DFT results

formula, space group, case, functional, remark, result, measured
In2GaAl2P5, Cm, "neutral In vacancy (site 2 of 2), 30-atom cell, from the pure elements", PBEsol+D3(BJ), doubtful: it includes the strain energy of another functional's geometry, ΔEf 3.9 eV, -
Fe-Ni compound Fe₃Ni, Fm-3m, -, DFT-LDA, -, magnetic moment per atom 2.1 μB/atom, -
W4TaMo3, Pm, -, r²SCAN, -, "density ρ 15.30 g/cc; mean nearest-neighbor separation 2.607 Å; lattice parameter a 5.056 Å; lattice parameter b 5.080 Å; unit cell dimension c 5.089 Å; ∠(a, c) of the conventional cell 90.01 degrees", -
molybdenum phosphide, P-6m2, -, GGA-PBEsol, -, lattice parameter a 3.205 Å; unit cell dimension c 3.172 Å; density ρ 7.470 g/cc; mean nearest-neighbor separation 2.437 Å; separation of the closest pair of atoms 2.437 Å, "a = 3.23 Å (hP2), density 7.34 g/cm³ (hexagonal, 298 K)"
BaFe2PAs, I4mm, -, SCAN, -, mean density of states in a window of roughly ±0.4 eV centred on EF 0.641 states/eV per atom, -
Mn-Sn compound Mn₃Sn, P6₃/mmc, "(0001) slab, 8.5 Å film", GGA-PBEsol, -, magnetic moment per atom 1.7 μB/atom, -
Ni-Zn-Ga-Bi compound NiZnGaBi, P3m1, "(11-20) slab, 4.1 Å film", DFT-LDA, -, workfunction 4.5 eV, -
β-lead(II) oxide, Pbcm, "sheet, 2 layers", HSE06@PBE, -, calculated min. direct gap 3.589 eV, "bulk PbO (P4/nmm): smallest direct gap 2.84 eV (300 K, optical absorption)"